1. Cu3MoAs2 (P-4m2): r2SCAN+rVV10 ΔH_f 0.0 eV/atom
2. SrTiPt2Ga (I-4m2): PBEsol second-order elastic constant C33 181.7 GPa, second-order elastic constant C44 33.79 GPa, VRH Poisson's ratio 0.387, polycrystalline P-wave velocity 3.845 km/s, aggregate shear-wave velocity V_S 1.651 km/s, Debye temperature derived from elastic moduli 205.8 K
3. CaO2 (C2/c): PET-OMAD-S+D3(BJ) (machine-learned potential) mean atomic volume 12 Å3/atom
4. ZrS2 (P6_3mc), ε_biax = -3% in the (0001) plane: rev-vdW-DF2 energy relative to the unstrained structure 21.20 meV per atom, average of the two in-plane principal stresses (tension taken as positive) -5.199 GPa
5. Al4PAs2Sb (P-42m): LDA mean atomic volume 23 Å3/atom
6. SnPb3SeTe3 (R3m): PET-OMAD-S (machine-learned potential) mean atomic volume 32 Å3/atom
7. Sc3ZnS (Pm-3m): HSE06 mean atomic volume 22 Å3/atom
8. Pb2MgS3 (P-3m1): DD-r2SCANH computed lowest direct band-gap energy E_dir 1.669 eV
9. Cu2Al7 (P-31m), on the lattice of Ag2Al7: optB88-vdW (remark: doubtful) density of states within about 0.2 eV of the Fermi energy 0.362 states/eV per atom
10. MgCdGe2P4 (I-4): PBEsol ΔH_f -0.2 eV/atom
11. 1T-NbTe2 (P-3m1), ε_[11-20] = +0.75%, uniaxial: r2SCAN+rVV10 computed E_g 0.0 eV; vs expt.: unstrained NbTe2 (C2/m): band gap 0 eV (a metal, no gap)
12. Zr2TiSe4S2 (C2/m): rVV10 (remark: doubtful: the gap is so narrow that the bands may be crossed or inverted) computed lowest direct band-gap energy E_dir 0.152 eV
13. MgSn4Se5 (R-3m), ε_biax = +1% in the (0001) plane: PBEsol mean atomic volume 26 Å3/atom
14. RuIrCuAl3 (P2/m): PBEsol lattice parameter a 5.054 angstrom, lattice parameter b 4.074 angstrom, c lattice constant 5.096 angstrom, D_calc 7.534 g/cm^3, avg. NN distance r_NN 2.503 angstrom, conventional unit cell angle β 113.1 deg
15. ZnRhF6 (R-3), ε_biax = +2.4% in the (0001) plane: HSE06 net magnetization 0.1 μB per atom
16. CaNiF6 (R-3): HSE06 computed E_g 4.3 eV
17. InAl4SbAs4 (R3m): MS2 (remark: doubtful) electron effective mass 0.35 m0
18. Ti4N5 (I4/m): MACE-MPA-0 (machine-learned potential) ΔH_f -1.6 eV/atom
19. InGa3P3Bi (R3m): HSE06 density of states within about 0.2 eV of the Fermi energy 0.253 states/eV per atom
20. Heusler Co2FeSn (Fm-3m): r²SCAN (remark: without LO-TO splitting) highest Γ-point phonon frequency 233 cm-1
21. Sn4C3Ge (I-42m): PET-MAD-S 1.6 (machine-learned potential) (remark: without LO-TO splitting) highest Γ-point phonon frequency 571 cm-1
22. La2Ag3Al (Cm): PBEsol polycrystalline P-wave velocity 3.554 km/s, aggregate shear-wave velocity V_S 1.624 km/s, Debye temperature derived from elastic moduli 191.2 K
23. HfMnCuRh (F-43m): mBEEF mean atomic volume 15 Å3/atom
24. LaYV2O8 (I-4), ε_biax = -3% in the (100) plane: AM05 computed E_g 2.7 eV